{"formula": "quartz (silica)", "sg": "P3₂21", "xc": "B3LYP", "computed energy gap [eV]": 7.78, "measured": "band gap 8.9 eV (α-quartz)"}
{"formula": "CdS₃Zn₂", "sg": "P3m1", "case": "uniaxially strained by -3.6% along [1-100]", "xc": "HSE06@PBE", "computed energy gap [eV]": 2.31}
{"formula": "BiGaPt₂", "sg": "Pmmn", "xc": "rev-vdW-DF2", "remark": "without LO-TO splitting", "ω_max(Γ) [cm⁻¹]": 220}
{"formula": "Co₃Ir", "sg": "Cmmm", "xc": "GGA-PBE", "mean atomic volume [Å^3/atom]": 12.0}
{"formula": "BiSScTe₂", "case": "atomically thin sheet, biaxially strained in plane by +2%", "xc": "GGA-PBEsol", "remark": "doubtful", "E_vac − E_CBM [eV]": 5.15}
{"formula": "Ir₂PtSi₄Ti", "sg": "Pm", "case": "uniaxially strained by -3% along [001]", "xc": "GGA-PBEsol", "longest Ir bond length in the first coordination shell [Å]": 2.974, "average transverse strain [%]": 1.184}
{"formula": "hcp Cu", "sg": "P63/mmc", "case": "at 9 GPa", "xc": "GGA-PBE", "DOS within ~0.2 eV of EF [states/eV per atom]": 0.323}
{"formula": "antiperovskite CGaMn₃", "sg": "Pm-3m", "case": "ferromagnetically ordered", "xc": "PW91", "DOS within ~0.4 eV of EF [states/eV per atom]": 0.930, "electron spin polarization in an energy window around EF [%]": -36.84, "maximum site-projected spin moment [μ_B]": 2.133, "measured": "CGaMn3 (cubic perovskite type, Pm-3m): ordered moment 1.8 μB (for Mn, 4.2 K, antiferromagnetic state, neutron diffraction)"}
{"formula": "ordered PbS₀.₈Se₀.₂", "sg": "I-4m2", "xc": "GGA-PBEsol", "remark": "doubtful", "electron effective mass [m0]": 0.57}
{"formula": "zincblende Si₀.₅Ge₀.₅", "case": "under biaxial strain of -2.25% in the (001) plane, other dimensions fixed", "xc": "WC", "computed smallest direct gap [eV]": 2.060}
{"formula": "Si3GeN4SeO", "sg": "P1", "case": "+1.5% biaxial strain in the (100) plane", "xc": "GGA-PBEsol", "remark": "doubtful: the cell isn't fully relaxed", "mean atomic volume [Å^3/atom]": 13.4}
{"formula": "cadmium metatantalate", "sg": "P4₂/mnm", "case": "at the lattice parameters of MgTa₂O₆", "xc": "HSE", "computed energy gap [eV]": 4.59}
{"formula": "NaCl-type sodium iodide", "xc": "PBE+D3(BJ)", "mean high-frequency relative permittivity": 3.464, "long-wavelength index of refraction (isotropic average)": 1.861, "linear birefringence (e-ray index minus o-ray index)": 0.000, "measured": "electronic permittivity 2.91 (rock-salt, square of optical refractive index), refractive index 1.85 (emission peak 415 nm)"}
{"formula": "MgTa₃", "sg": "Pm-3n", "xc": "vdW-DF-C09", "mean atomic volume [Å^3/atom]": 18.0}
{"formula": "Hg₃S₂Se", "sg": "I-4m2", "xc": "SCAN", "heat of formation [eV atom⁻¹]": -0.17}
{"formula": "Mg2Sb", "sg": "I4/mmm", "xc": "LDA (VWN)", "DOS within ~0.2 eV of EF [states/eV per atom]": 0.291}
{"formula": "Mn₂Sb₂Yb", "sg": "P-3m1", "xc": "GGA-PBEsol", "remark": "4f moments left out", "maximum site-projected spin moment [μ_B]": 3.653, "measured": "ordered moment 3.6 μB (for Mn, give or take 0.1, by neutron diffraction)"}
{"formula": "Bi₂Sb₄Se₆Te₃", "case": "atomically thin sheet, biaxially strained in plane by -2.4%", "xc": "GLLB-SC", "hole effective mass (harmonic mean over directions) [m0]": 0.650}
{"formula": "monoclinic lithium sulfate", "case": "uniaxially strained by -2.25% along [010]", "xc": "r2SCAN+D3(BJ)", "electron effective mass [m0]": 0.63}
{"formula": "TiTa2Al9", "sg": "Fmmm", "case": "+0.5% biaxial strain in the (001) plane", "xc": "PET-OMat-S (machine-learned potential)", "total energy per atom referenced to zero strain [meV atom⁻¹]": 0.727, "half-trace of the in-plane stress tensor (compression negative) [GPa]": 1.439}
{"formula": "Au6InSn", "sg": "P4/mmm", "xc": "GGA-PBE", "remark": "doubtful", "mean atomic volume [Å^3/atom]": 19.4}
{"formula": "CuZn", "sg": "R-3m", "xc": "GGA-PBE", "DOS within ~0.2 eV of EF [states/eV per atom]": 0.272}
{"formula": "MgTe₃Zn₂", "sg": "Cm", "xc": "r²SCAN", "minimum first-shell coordination distance d_min of Mg [Å]": 2.748, "longest Mg bond length in the first coordination shell [Å]": 2.792}
{"formula": "ordered K₁.₅Na₁.₅Au₃As₂", "sg": "Cm", "xc": "GGA-PBEsol", "remark": "doubtful: the gap is so narrow that the bands may be inverted", "hole effective mass (harmonic mean over directions) [m0]": 0.175}